First-principles data

Calculations on RuNi3Si2 (space group P-3m1) with PW91 (remark: doubtful: the average over energy may be far from the value at the Fermi level itself, and can even change the other way) yield a N(E) within ~0.2 eV of E_F of 0.586 states/eV per atom.
With PBEsol0, we obtain for Zn5Se4Te (space group I-4m2) a calculated energy gap of 2.56 eV.
With Stillinger-Weber (force field), we obtain for Zn2Hg2SeSTe2 (space group Pmm2) a B_0 of 63 GPa.
With Stillinger-Weber (force field), we obtain for Cd2SeTe (space group P3m1) (-0.5% (11-20) biaxial strain) a wavenumber of the lowest-lying optical phonon at the Brillouin zone centre (negative if imaginary) of 62.65 1/cm.
Calculations on MgHfO3 (magnesium hafnate) (space group R3c) with PBE yield a calculated energy gap of 5.18 eV.
With PBE, we obtain for RuNi3Si4 (space group Pm) a heat of formation of -0.54 eV/atom.
Calculations on Sc2LuLaO6 (space group P4/mmm) with PBE yield a calculated smallest direct gap of 2.731 eV.
With AM05+U, we obtain for HfTiS4 (space group Pc) a hole eff. mass (directional harmonic avg.) of 0.309 m0.
Calculations on PdPtW (space group Imm2) (-2.4% (001) biaxial strain) with PBE yield a N(E) within ~0.2 eV of E_F of 0.545 states/eV per atom and an average Fermi velocity of 5.181 10⁵ m/s.
Calculations on zinc-blende beryllium sulfide (uniaxially strained by +1.5% along [001]) with LDA yield a calculated energy gap of 2.75 eV. Measurements on unstrained BeS (F-43m) find a band gap of 5.5 eV.
Calculations on PbAl2HfO6 (space group R32) (on the lattice of BaAl2HfO6) with PBEsol yield a mean NN distance of 1.993 angstrom and a mean distance d_avg of the 12 nearest atoms from the Pb site of 2.710 angstrom.
Calculations on TaNbP2 (space group Pmc21) with PBEsol yield a N(E) within ~0.4 eV of E_F of 0.235 states/eV per atom and a configurational energy (Pmm2 ordering taken as zero) of 0.106 meV/atom.
Calculations on NaCl-type strontium telluride ((111) in-plane biaxial strain of -3.6%, no out-of-plane cell relaxation) with PBEsol (remark: without LO-TO splitting) yield a highest optical phonon frequency at Γ of 141 1/cm.
Calculations on delafossite CuInO2 (space group R-3m) with PBE (remark: without LO-TO splitting) yield a highest optical phonon frequency at Γ of 626 1/cm. In experiments on CuInO2 (R-3m), the highest zone-centre phonon is 678 cm⁻¹ (3-layer polytype, powder, Raman).
Calculations on Ta2O5 (tantalum pentoxide) (space group Cm) (uniaxially strained by -0.8% along [001]) with PBE (remark: doubtful) yield a hole eff. mass (directional harmonic avg.) of 2.328 m0.
With PBEsol0, we obtain for SnSiO4 (space group P2) a calculated energy gap of 5.14 eV.